GW (G0W0@r2SCAN) predicts that C4H10F4GeS2 (P2_1/c) (under 1.5 GPa) has a calculated band gap of 7.69 eV.
SevenNet-l3i5 (machine-learned potential) predicts that MnCa3N3 (Cmcm) (remark: not the ground state) has a volume of 15.5 Å³/atom.
PET-OMat-S (machine-learned potential) gives Sn2HgSe3 (I4/mmm) a shear modulus (Hill average) of 16.96 GPa, a Young's modulus (Hill average) of 45.25 GPa, an elastic constant C11 of 73.64 GPa, an elastic constant C12 of 42.28 GPa, an elastic constant C13 of 29.26 GPa and an elastic constant C33 of 63.42 GPa.
MACE-MPA-0 (machine-learned potential) gives Bi6O8Te (R-3) a shear modulus (Hill average) of 17.72 GPa, a Young's modulus (Hill average) of 44.42 GPa, an elastic constant C11 of 62.56 GPa, an elastic constant C12 of 19.36 GPa, an elastic constant C13 of 12.92 GPa and an elastic constant C33 of 55.87 GPa.
HSE06 gives CuAuPd6 (P4/mmm) an elastic constant C44 of 55.17 GPa, a Poisson's ratio (Hill average) of 0.394, a longitudinal speed of sound in a polycrystal of 4.155 km/s, a transverse speed of sound in a polycrystal of 1.740 km/s and an elastic Debye temperature of 238.1 K.
HISS predicts that Ba3Cu2P4 (C2/m) has a volume of 23.1 Å³/atom.
PBEsol predicts that MnAgGa2Te4 (I-42m) has a bulk modulus of 41 GPa.
r2SCAN gives Ni5Cu7 (Cmmm) a net moment of 0.19 μB/atom.
PBEsol predicts that Cu7Si2 (P-3m1) (at 6 GPa) has a volume of 11.3 Å³/atom.
AM05 predicts that In4AuAg2 (C2/m) has a density of states within about 0.2 eV of the Fermi level of 0.392 states/eV per atom.
LDA gives CS14 (R-3m) (under 0.5 GPa) a volume of 20.8 Å³/atom. When CS14 (R-3m) at ambient pressure is measured, the volume is 25.30 Å³/atom (diffraction).
r2SCAN gives CsMg4SbBi2 (P4/mmm) a volume of 33.1 Å³/atom.
MGGAC gives CoRh3Bi4P4 (P1) (-3% biaxial strain in the (100) plane) (remark: doubtful: the average over energy may be far from the value at the Fermi level itself, and can even change the other way) a density of states within about 0.4 eV of the Fermi level of 0.179 states/eV per atom.
SOGGA gives SrGeCl6 (R-3m) (remark: doubtful: it relaxed to a cell whose proportions differ from the given one's by over 8%) an energy of formation of -1.41 eV/atom.
PBEsol predicts that CoMn5 (P-62m) has a volume of 10.2 Å³/atom.
rVV10 predicts that C10H4I2N4S4 (P2_1/c) has an energy of formation of 0.13 eV/atom.
r2SCAN predicts that SnSc6GeTe4 (C2/m) has a density of states within about 0.4 eV of the Fermi level of 0.463 states/eV per atom.
HSE06 gives W2NbTa (Fm-3m) a calculated band gap of 0.00 eV.
r2SCAN predicts that Al4SiO8 (C2/m) (-3.6% isotropic strain within the (001) plane) has a mean electron mass of 0.43 m_e.
HSEsol gives InMn4Zr (F-43m) (AFM ↑↑↓↓) a density of states within about 0.2 eV of the Fermi level of 0.641 states/eV per atom and a largest spin moment on one atom of 3.174 μB.
PBEsol predicts that Hg3MgSr2 (Cm) (in the Sr2MgIn3 lattice) has a density of states within about 0.2 eV of the Fermi level of 0.739 states/eV per atom.
TM gives VInCd2As4 (I-4) (+0.75% isotropic strain within the (001) plane) a density of states within about 0.2 eV of the Fermi level of 0.119 states/eV per atom.
PBEsol gives AlCuNi (Imma) (under 6 GPa) a density of states within about 0.2 eV of the Fermi level of 0.487 states/eV per atom.
MVS predicts that InGaAlSb3 (Cm) has a calculated band gap of 0.00 eV.